Computed values

Formula & Space group & Method & Remark & Enthalpy of formation [eV atom⁻¹] & expt. \\
\hline
Sr$_2$TiSnO$_6$ & Fm$\bar{3}$m & LAK & - & -3.03 & - \\
AlScO$_3$ & P3m1 & PBEsol & - & -3.21 & - \\
GeP$_2$Te$_4$ & I$\bar{4}$m2 & PET-OMat-S (machine-learned potential) & - & 0.17 & - \\
Hf$_3$SiO$_8$ & Cmmm & PBEsol & - & -3.33 & - \\
RuNbO$_4$ & Cmmm & revPBE & doubtful: it includes the strain energy of another functional's geometry & -1.64 & - \\
LuCo$_2$P$_2$ & I4/mmm & PBE & - & -0.95 & - \\
MgAl$_2$ZrO$_6$ & P4/mmm & SevenNet-0 (machine-learned potential) & - & -2.66 & - \\
FeCoB & Fmmm & MACE-MPA-0 (machine-learned potential) & - & -0.27 & - \\
Li$_4$Ga$_4$SSe$_7$ & P3m1 & vdW-DF-cx & doubtful: it includes the strain energy of another functional's geometry & -0.50 & - \\
Fe$_3$CoPt$_3$ & Cm & r2SCAN & doubtful: it includes the strain energy of another functional's geometry & -0.19 & - \\
Ga$_2$Al$_3$P$_2$As$_3$ & Imm2 & revPBE+D3(BJ) & - & -0.40 & - \\
Bi$_4$S$_3$Te$_3$ & Immm & rSCAN & doubtful: it includes the strain energy of another functional's geometry & 0.05 & - \\
Sn$_3$SeTe$_2$ & P$\bar{3}$m1 & rSCAN & doubtful: it includes the strain energy of another functional's geometry & -0.29 & - \\
rock-salt NaBr & Fm-3m & PET-OMat-S+D3(BJ) (machine-learned potential) & - & -1.83 & formation enthalpy = -361 kJ/mol (compiled standard enthalpy) \\
InGaO3 & R3c & PBEsol & doubtful: it includes the strain energy of another functional's geometry & -1.78 & - \\
V$_3$Cu$_3$AlO$_8$ & C2/m & PBE+U & - & -1.66 & - \\